Pb2NbHfO6 (lead niobium hafnium oxide) in #123 by SevenNet-l3i5 (machine-learned potential) → formation energy -2.2 eV/atom
MnZnO2 (manganese zinc oxide) in #156 by MACE-MPA-0 (machine-learned potential) (remark: not the ground state) → cell volume per atom 13 Å³ per atom
Al3P2As in P3m1 by PBE0 → calculated energy band gap 2.8 eV
Ti3Fe5 intermetallic in #229, -3% biaxial strain parallel to (001) by PBEsol → cell volume per atom 12 Å³ per atom
AgCu2Sn intermetallic in #59 by PBE → cell volume per atom 16 Å³ per atom
Fe in I4/mmm by PBE → cell volume per atom 11 Å³ per atom; vs expt.: Fe (Im-3m): volume = 11.64 Å³/atom (10 K, diffraction)
As2BIn3P2 in #160 by PBE (remark: without LO-TO splitting) → highest phonon wavenumber at q = 0 (without LO–TO splitting) 677 cm⁻¹
PbSi4C3Ge2 in P3m1 by LDA (remark: doubtful: it includes the strain energy of another functional's geometry) → formation energy 0.2 eV/atom
CGeSi14 in #156, uniaxial strain ε = +1.6% along [11-20] by GFN1-xTB (tight binding) (remark: doubtful: the cells may differ in a second way, such as a distortion that only some of them made, so their differences needn't come from the stated change) → strain energy Es 0.728 meV atom⁻¹, uniaxial stress (tension positive) 1.448 GPa
Eu2CuO4 (europium copper oxide) in #139 by PBE → cell volume per atom 13 Å³ per atom
cubic perovskite AlLaO3, pressure: 2 GPa by r²SCAN (remark: doubtful: it includes the strain energy of another functional's geometry) → ΔH relative to Imma 1.330 meV atom⁻¹
shandite-type In2Ni3S2 by r²SCAN → density of states N(E) averaged over approximately EF ± 0.2 eV 0.427 states/eV per atom
ordered Sn2.25Si0.75O4 in #21 by MACE-MPA-0 (machine-learned potential) → polycrystalline shear modulus in the Voigt-Reuss-Hill approximation 24.26 GPa, VRH-averaged elastic modulus E 65.12 GPa, Poisson's ratio (Voigt–Reuss–Hill average) 0.342, polycrystalline longitudinal sound velocity 4.248 km s⁻¹, transverse elastic wave velocity in the polycrystal 2.080 km s⁻¹, θD^el 282.7 K
ordered Sn0.5Si0.5O2 in #12, +2% biaxial strain parallel to (100) by MACE-MPA-0 (machine-learned potential) → cell volume per atom 21 Å³ per atom
SnSiC2 in P63mc by PBEsol0 → calculated energy band gap 3.1 eV
TiNi6Al in P4/mmm by PBE → density of states N(E) averaged over approximately EF ± 0.2 eV 0.652 states/eV per atom
HfMo2Cr in P2/m by SevenNet-0 (machine-learned potential) (remark: doubtful: it relaxed to a cell whose proportions differ from the given one's by over 8%) → lowest zone-center optical phonon frequency (negative if imaginary) 78.26 cm⁻¹
TiMoTe4 (titanium molybdenum telluride) in #164, -1% biaxial strain parallel to (0001) by rev-vdW-DF2 → density of states N(E) averaged over approximately EF ± 0.4 eV 0.453 states/eV per atom, strain energy Es 1.978 meV atom⁻¹, mean biaxial stress (tension positive) -1.025 GPa
Pt2HgSe3 (platinum mercury selenide) in #164 by PBE → a-axis length 7.500 angstrom, c-axis lattice parameter 5.457 angstrom, crystal density 10.34 g cm⁻³, average distance from each atom to its closest neighbor 2.555 angstrom; vs expt.: a = 7.348, c = 5.295 Å (jacutingaite, powder X-ray diffraction), density = 10.9 g/cm³ (jacutingaite, synthetic)
A7 Sb, uniaxial strain ε = +0.5% along [11-20] by PBE → strain energy Es 0.156 meV atom⁻¹, uniaxial stress (tension positive) 0.305 GPa
O8Si3Ti in #5 by PBEsol → formation energy -2.8 eV/atom
δ-NW in #187, +1.5% biaxial strain parallel to (0001) by PBEsol (remark: without LO-TO splitting) → highest phonon wavenumber at q = 0 (without LO–TO splitting) 477 cm⁻¹
VMoSe4 (vanadium molybdenum selenide), two-dimensional (2D) nanosheet by PBEsol (remark: doubtful) → workfunction 5.5 eV
hexagonal close-packed La, relaxed from hcp by PBEsol → cell volume per atom 34 Å³ per atom; vs expt.: La (Fm-3m): volume = 37.03 Å³/atom (diffraction)
rock salt ILi, pressure: 2 GPa by PBE (remark: doubtful) → low-frequency dielectric constant 13; vs expt.: ILi (Fm-3m) at ambient pressure: static permittivity = 16.85
SrHfH6 (strontium hafnium hydride) in #12 by PET-MAD-S 1.6 (machine-learned potential) → lowest zone-center optical phonon frequency (negative if imaginary) -547.2 cm⁻¹
NbTaV2O8 in Pm, +1% biaxial strain in the (001) plane by MACE-MPA-0 (machine-learned potential) → cell volume per atom 12 Å³ per atom
AsBiLi2O6 in #83 by PBEsol → formation energy -1.2 eV/atom
Co2NiSi6 (cobalt nickel silicide) in #164, pressure: 12 GPa by r²SCAN → cell volume per atom 12 Å³ per atom
CdZnBr4 in P2/m by rev-vdW-DF2 → mean bond length between the Cd site and its 6 nearest neighbours 2.783 angstrom
MoS2 (molybdenum sulfide), two-dimensional (2D) nanosheet, biaxial strain ε∥ = +1.5% by REBO (force field) → lowest zone-center optical phonon frequency (negative if imaginary) 281.5 cm⁻¹
HfTiO4 in P21, -1.6% biaxial strain in the (001) plane by PBEsol → calculated energy band gap 2.6 eV; vs expt.: HfTiO4 (orthorhombic, Pbcn): optical gap = 3.42 eV (film, as deposited, indirect allowed transition, XPS Hf:Ti 0.48:0.52, optical absorption)